Computed values

Task: estimate the r2SCAN meta-GGA result for YScGa6N8 [C2/m].
Answer: crystallographic density D<sub>x</sub> 6.561 g/cc, average nearest-neighbor distance 2.050 angstrom, lattice constant a 9.478 angstrom, cell parameter along the b axis 4.493 angstrom, lattice parameter c 8.943 angstrom and cell angle beta (conventional cell) 118.0 °

Q: What does DFT (PBEsol) give for Fe<sub>6</sub>NbSi<sub>6</sub> [P6/mmm]?
A: The crystallographic density D<sub>x</sub> is 6.501 g/cc, the average nearest-neighbor distance is 2.390 angstrom, the lattice constant a is 4.796 angstrom, the lattice parameter c is 7.648 angstrom and the average distance from the Si site to its first coordination shell is 2.418 angstrom.

In experiments on SZn (F-43m), the density is 4.09 g/cm³ (α, cubic, 293 K) and a = 5.42 Å (zinc blende, 300 K).
Q: What does DFT (PBEsol) give for zinc blende SZn?
A: The crystallographic density D<sub>x</sub> is 4.205 g/cc, the average nearest-neighbor distance is 2.321 angstrom, the lattice constant a is 5.359 angstrom and the mean S-site bond distance (CN = 4) is 2.321 angstrom.

Q: What does DFT (PBEsol) give for AlLuNiRe [F-43m] (+3.6% biaxial strain in the (001) plane)?
A: The crystallographic density D<sub>x</sub> is 11.67 g/cc, the average nearest-neighbor distance is 2.747 angstrom, the min. Al–1NN distance is 2.747 angstrom, the longest center-to-vertex distance in the Al coordination polyhedron is 2.747 angstrom and the out-of-plane strain normal to (001) is -3.868 %.

Task: estimate the DFT (PBEsol) result for Cr3Nb3Si2 [R32].
Answer: crystallographic density D<sub>x</sub> 7.426 g/cc, average nearest-neighbor distance 2.452 angstrom, lattice constant a 6.771 angstrom, lattice parameter c 8.295 angstrom and mean Cr-site bond distance (CN = 14) 2.777 angstrom

Q: What does DFT (PBEsol) give for ordered InP<sub>0.5</sub>As<sub>0.5</sub> [P3m1] (P3m1 order with 12% unlike pairs)?
A: The crystallographic density D<sub>x</sub> is 5.198 g/cc, the average nearest-neighbor distance is 2.581 angstrom, the lattice constant a is 4.222 angstrom and the lattice parameter c is 27.77 angstrom.

Q: What does r²SCAN+rVV10 give for C<sub>4</sub>Ge<sub>2</sub>Hf<sub>3</sub>Pb<sub>3</sub> [P3m1]?
A: The crystallographic density D<sub>x</sub> is 9.462 g/cc, the average nearest-neighbor distance is 2.284 angstrom, the lattice constant a is 3.606 angstrom, the lattice parameter c is 21.04 angstrom and the average distance from the Hf site to its first coordination shell is 2.167 angstrom.

Q: What does DFT (PBEsol) give for BaHf<sub>2</sub>O<sub>6</sub>Sr [Cmmm]?
A: The crystallographic density D<sub>x</sub> is 8.081 g/cc, the average nearest-neighbor distance is 2.201 angstrom, the lattice constant a is 8.188 angstrom, the cell parameter along the b axis is 8.227 angstrom, the lattice parameter c is 4.136 angstrom and the mean Hf-site bond distance (CN = 6) is 2.067 angstrom.

Measurements on AuMgSn (F-43m) find a = 6.41 Å (filled zinc blende type).
Task: estimate the DFT (PBE) result for half-Heusler AuMgSn.
Answer: crystallographic density D<sub>x</sub> 8.191 g/cc, average nearest-neighbor distance 2.818 angstrom, lattice constant a 6.509 angstrom and mean Au-site bond distance (CN = 8) 2.818 angstrom

Task: estimate the DFT (PBE) result for AsIn<sub>4</sub>P<sub>2</sub>Sb [R3m].
Answer: crystallographic density D<sub>x</sub> 5.033 g/cc, average nearest-neighbor distance 2.633 angstrom, lattice constant a 4.369 angstrom, lattice parameter c 42.99 angstrom and mean In-site bond distance (CN = 4) 2.682 angstrom

Task: estimate the PBE+D3(BJ) result for ordered ZnCl<sub>1.5</sub>Br<sub>0.5</sub> [P3m1].
Answer: crystallographic density D<sub>x</sub> 3.961 g/cc, average nearest-neighbor distance 2.501 angstrom, lattice constant a 3.606 angstrom, lattice parameter c 11.80 angstrom and mean Zn-site bond distance (CN = 6) 2.510 angstrom

Q: What does DFT (PBEsol) give for S<sub>3</sub>Se<sub>4</sub>Sn<sub>4</sub>Te [P3m1]?
A: The crystallographic density D<sub>x</sub> is 5.482 g/cc, the average nearest-neighbor distance is 2.660 angstrom, the lattice constant a is 7.571 angstrom, the lattice parameter c is 6.190 angstrom and the mean Sn-site bond distance (CN = 6) is 2.690 angstrom.

Q: What does DFT (PBEsol) give for BaO<sub>6</sub>PbZr<sub>2</sub> [P4/mmm]?
A: The crystallographic density D<sub>x</sub> is 7.170 g/cc, the average nearest-neighbor distance is 2.249 angstrom, the lattice constant a is 4.164 angstrom, the lattice parameter c is 8.322 angstrom and the mean Zr-site bond distance (CN = 6) is 2.081 angstrom.

Q: What does PBE+D3(BJ) give for AlB7As8 [Imm2]?
A: The crystallographic density D<sub>x</sub> is 3.942 g/cc, the average nearest-neighbor distance is 1.983 angstrom, the lattice constant a is 3.449 angstrom, the cell parameter along the b axis is 28.31 angstrom, the lattice parameter c is 6.057 angstrom and the average distance from the As site to its first coordination shell is 1.987 angstrom.

Q: What does rev-vdW-DF2 give for As<sub>3</sub>BiSe<sub>2</sub>Te<sub>4</sub> [R3m]?
A: The crystallographic density D<sub>x</sub> is 6.574 g/cc, the average nearest-neighbor distance is 2.875 angstrom, the lattice constant a is 4.082 angstrom, the lattice parameter c is 57.87 angstrom and the mean As-site bond distance (CN = 6) is 2.881 angstrom.

Task: estimate the DFT (PBE) result for Al<sub>3</sub>As<sub>4</sub>Ga<sub>2</sub>P [R3m].
Answer: crystallographic density D<sub>x</sub> 3.970 g/cc, average nearest-neighbor distance 2.451 angstrom, lattice constant a 4.025 angstrom, lattice parameter c 49.28 angstrom and mean P-site bond distance (CN = 4) 2.428 angstrom

Task: estimate the DFT (PBEsol) result for HfO<sub>6</sub>Sr<sub>2</sub>Ti [Amm2].
Answer: crystallographic density D<sub>x</sub> 6.384 g/cc, average nearest-neighbor distance 2.072 angstrom, lattice constant a 7.920 angstrom, cell parameter along the b axis 5.696 angstrom, lattice parameter c 5.738 angstrom and mean Sr-site bond distance (CN = 5) 2.724 angstrom

In experiments on MoO2 (P42/mnm), a = 4.847, c = 2.814 Å (diffraction). In experiments on MoO2 (distorted rutile, P21/c), the density is 6.47 g/cm³.
Q: What does DFT (PBE) give for rutile MoO<sub>2</sub> [P4<sub>2</sub>/mnm]?
A: The crystallographic density D<sub>x</sub> is 6.389 g/cc, the average nearest-neighbor distance is 1.972 angstrom, the lattice constant a is 4.940 angstrom, the lattice parameter c is 2.725 angstrom and the mean Mo-site bond distance (CN = 6) is 2.019 angstrom.

Task: estimate the DFT (PBE) result for ordered MgS<sub>0.5</sub>Se<sub>0.5</sub> [P-4m2].
Answer: crystallographic density D<sub>x</sub> 2.661 g/cc, average nearest-neighbor distance 2.507 angstrom, lattice constant a 4.132 angstrom, lattice parameter c 5.835 angstrom and mean Mg-site bond distance (CN = 4) 2.530 angstrom

Q: What does DFT (PBE) give for Fe<sub>2</sub>LaO<sub>6</sub>Ti [P3m1]?
A: The crystallographic density D<sub>x</sub> is 5.611 g/cc, the average nearest-neighbor distance is 2.099 angstrom, the lattice constant a is 3.616 angstrom, the lattice parameter c is 10.31 angstrom and the average distance from the Fe site to its first coordination shell is 2.173 angstrom.

Task: estimate the rev-vdW-DF2 result for CPbSeSn [R3m].
Answer: crystallographic density D<sub>x</sub> 6.686 g/cc, average nearest-neighbor distance 2.465 angstrom, lattice constant a 3.700 angstrom, lattice parameter c 26.20 angstrom and mean Se-site bond distance (CN = 4) 2.859 angstrom

Q: What does DFT (PBE) give for Al<sub>3</sub>As<sub>2</sub>P [Imm2]?
A: The crystallographic density D<sub>x</sub> is 3.205 g/cc, the average nearest-neighbor distance is 2.419 angstrom, the lattice constant a is 3.999 angstrom, the cell parameter along the b axis is 12.00 angstrom, the lattice parameter c is 5.654 angstrom and the mean Al-site bond distance (CN = 4) is 2.449 angstrom.

Q: What does DFT (PBEsol) give for BaEuHf<sub>2</sub>O<sub>6</sub> [P4/mmm]?
A: The crystallographic density D<sub>x</sub> is 8.815 g/cc, the average nearest-neighbor distance is 2.228 angstrom, the lattice constant a is 5.828 angstrom, the lattice parameter c is 4.117 angstrom and the mean Hf-site bond distance (CN = 6) is 2.060 angstrom.

Q: What does PBE+D3(BJ) give for ordered Al<sub>0.5</sub>Ga<sub>0.5</sub>N [P-6m2]?
A: The crystallographic density D<sub>x</sub> is 3.429 g/cc, the average nearest-neighbor distance is 1.824 angstrom, the lattice constant a is 3.160 angstrom, the lattice parameter c is 6.986 angstrom and the mean Ga-site bond distance (CN = 3) is 1.824 angstrom.